## Cs<sub>2</sub>CrP<sub>3</sub>O<sub>10</sub> (P2<sub>1</sub>/c, No. 14)
r²SCAN+U results
n(O 2p) per atom summed over filled states: 5.0
centre of gravity of the occupied O 2p states with respect to the top of the valence band: -3.49 eV

## PuAl<sub>2</sub>Si<sub>2</sub> (Imma, No. 74)
r2SCAN results
L* value: 82
a* value: 0.00
CIE b*: 2
CIELAB chroma C*: 2

## HfS<sub>3</sub> (hafnium trisulphide) (Cmcm, No. 63)
r²SCAN+rVV10 results
pressure derivative of the band gap: -65.4 meV/GPa
calculated change in band gap per unit volumetric strain: 2.35 eV
calculated derivative of the smallest direct gap with respect to ln V: 2.35 eV
bulk modulus −V(∂P/∂V): 35.9 GPa

## mullite-type LaMn<sub>2</sub>O<sub>5</sub>
r²SCAN+U results
average Bader volume per La atom: 17.4 Å³
average Bader volume per Mn atom: 8.0 Å³
average Bader volume per O atom: 12.6 Å³

## antiperovskite Ca<sub>3</sub>GeN
r2SCAN results
mean atomic volume: 22 Å³ per atom
observed: volume 21.53 Å³/atom (diffraction)

## CaMg<sub>6</sub>In<sub>4</sub> (P-6m2, No. 187)
r2SCAN results
3d-projected local density of states at the Fermi level per eV per calcium atom: 0.25
5s-projected local density of states at the Fermi level per eV per indium atom: 0.054
5p-projected local density of states at the Fermi level per eV per indium atom: 0.58

## MgTi<sub>2</sub>Pt<sub>2</sub> (P4/mbm, No. 127)
r2SCAN results
density of states at the Fermi energy including spin-orbit interaction: 0.45 per eV per atom
atomisation energy per atom including spin-orbit effects: 5.09 eV atom⁻¹

## Fe<sub>5</sub>Ga (Cmmm, No. 65)
r2SCAN results
principal component of the electric field gradient at the gallium site: 2.99 ×10²¹ V/m²
EFG asymmetry parameter η at the Ga site: 0.46
absolute value of the nuclear quadrupole coupling constant of gallium: 12.4 MHz
max. NQR freq. (Ga): 6.40 MHz